ordered ZnS₀.₅Se₀.₅ [#123] | GGA-PBEsol | atomic volume 17.1 Å3/atom
NaY2ScS4 [C2/m], +1.5% uniaxial strain along [010] | GGA-PBE | lattice constant a 12.69 Å | unit-cell parameter b 3.930 Å | c 6.745 Å | volumetric mass density 3.755 g/cc | nearest-neighbor distance averaged over all atoms 2.701 Å | minimum first-shell distance around Na 2.752 Å
Cu4SnSiO8 [P2/m], +3% biaxial strain in the (001) plane | GGA-PBE | lattice constant a 5.336 Å | unit-cell parameter b 3.022 Å | c 9.705 Å | volumetric mass density 5.651 g/cc | nearest-neighbor distance averaged over all atoms 1.903 Å | minimum first-shell distance around Sn 2.064 Å
face-centered cubic Ta | GGA-PBE | average DOS within approximately ±0.2 eV of the Fermi level 1.228 states/eV per atom | mean Fermi velocity ⟨v_F⟩ 5.523 10⁵ m/s
CoFe3 [P4/mmm] | GGA-PBEsol | magnetic moment per atom 2.28 μB per atom; vs lab value: Fe0.75Co0.25 (alloy, Im-3m): saturation moment per atom = 2.45 μB (magnetization)
LaCoMnSi₂ [#119] | LAK | magnetic moment per atom 0.67 μB per atom
MgPbO₂ [#99], at 3 gigapascals | GGA-PBE | atomic volume 16.2 Å3/atom
Ba₂BiTaO₆ [#87], +1.2% axial strain in the [001] direction | DFT-LDA | lattice constant a 5.907 Å | c 8.687 Å | volumetric mass density 8.332 g/cc | nearest-neighbor distance averaged over all atoms 2.159 Å | minimum first-shell distance around Ba 2.710 Å | maximum first-shell bond length around barium 2.959 Å